We ran BEEF-vdW on cubic PbLa [Pm-3m] and found that its mean atomic volume is 33.4 A^3/atom.
Experiment gives LiO (P63/mmc) a volume of 8.37 Å³/atom (diffraction). We ran DFT (LDA) on LiO [F-43m] and found that its mean atomic volume is 10.3 A^3/atom.
We ran DFT-PBEsol on KReF6 [Fm-3m] (+3% uniaxial strain along [110]) and found that its mean atomic volume is 22.9 A^3/atom.
When rhombohedral magnesium indium selenide [R-3m] is calculated with MACE-MPA-0+D3(BJ) (machine-learned potential), the mean atomic volume is 27.3 A^3/atom.
When tetragonal Ni9Fe2As [P4/mmm] (at 5 GPa) is calculated with MACE-MPA-0 (machine-learned potential), the mean atomic volume is 11.1 A^3/atom.
When rhombohedral TiV4C5 [R-3m] (-2% biaxial strain in the (0001) plane) is calculated with r2SCAN+D3(BJ), the mean atomic volume is 8.8 A^3/atom.
We ran PET-OMat-S (machine-learned potential) on tetragonal Al5IrFe4 [P4/mmm] (-1.6% biaxial strain in the (001) plane) and found that its mean atomic volume is 12.1 A^3/atom.
When cubic Y2CaO4 [Fd-3m] is calculated with DFT-PBEsol, the mean atomic volume is 15.5 A^3/atom.
We ran BEEF-vdW on FeIr2Al4 [P4/mmm] and found that its mean atomic volume is 14.6 A^3/atom.
We ran PET-MAD-S 1.6 (machine-learned potential) on orthorhombic AlInPSb [P2221] and found that its mean atomic volume is 27.2 A^3/atom.
When tetragonal SiZrGe2O8 [P-42m] is calculated with MACE-MPA-0 (machine-learned potential), the mean atomic volume is 10.4 A^3/atom.
When monoclinic Mo5Cr2 [C2/m] is calculated with DFT-HSE06, the mean atomic volume is 14.3 A^3/atom.
When Zr3Ti2Si3 [Cmcm] (-0.5% biaxial strain in the (100) plane) is calculated with PET-OMat-S (machine-learned potential), the mean atomic volume is 17.9 A^3/atom.
We ran DFT-r2SCAN on orthorhombic Sn2Pb5Se7 [Immm] and found that its mean atomic volume is 28.9 A^3/atom.
We ran DFT-r2SCAN on hexagonal Ni7W [P-6m2] (+1.5% uniaxial strain along [1-100]) and found that its mean atomic volume is 11.1 A^3/atom.
We ran DFT-PBEsol on hexagonal Co7Rh [P-6m2] (-2.4% biaxial strain in the (11-20) plane) and found that its mean atomic volume is 10.6 A^3/atom.
When tetragonal Cu3CS4 [I-42m] (+0.5% uniaxial strain along [001]) is calculated with DFT-HSE06, the mean atomic volume is 15.6 A^3/atom.
We ran HSEsol on tetragonal Al2Ni5Cu [I4/mmm] and found that its mean atomic volume is 10.8 A^3/atom.
We ran DFT-r2SCAN on RuNi3Ag3Al [R3m] and found that its mean atomic volume is 13.9 A^3/atom.
We ran DFT-HSE06 on NaBa2O6At [Fm-3m] (-3.6% uniaxial strain along [001]) and found that its mean atomic volume is 15.0 A^3/atom.
We ran DFT-PBEsol on MgLi3 [Pm-3m] and found that its mean atomic volume is 19.9 A^3/atom.
We ran DFT-r2SCAN on orthorhombic Ir3La4Ge [Pmm2] (at 6 GPa) and found that its mean atomic volume is 23.3 A^3/atom.
Measurements on LiSrAs (Pnma) find a volume of 23.13 Å³/atom (295 K, diffraction). We ran DFT-PBEsol on hexagonal LiSrAs [P63/mmc] and found that its mean atomic volume is 23.1 A^3/atom.
Experimentally, C18H10Cl2N2 (P21/c) has a volume of 10.05 Å³/atom (113 K, diffraction). We ran rVV10 on monoclinic C18H10Cl2N2 [P21/c] and found that its mean atomic volume is 10.1 A^3/atom.